{"compound": "MgPdIn3", "space_group": "C2/m", "method": "r2SCAN+rVV10", "volume [Å³/atom]": 22.3}
{"compound": "Sc2MgGa2", "space_group": "P4/mbm", "system": "(201) surface plane", "method": "r2SCAN meta-GGA", "surface energy σ [J m⁻²]": 1.24}
{"compound": "Ca4B6O13", "space_group": "I-43m", "method": "a hybrid's calculation of manganese's light (HSE06 ΔSCF on r2SCAN+U's structure, scaled to measurement)", "Mn²⁺ emission energy [eV]": 2.406}
{"compound": "HfRh4In3", "space_group": "I4/mmm", "method": "r2SCAN+rVV10", "shear modulus G [GPa]": 77, "elastic modulus [GPa]": 202}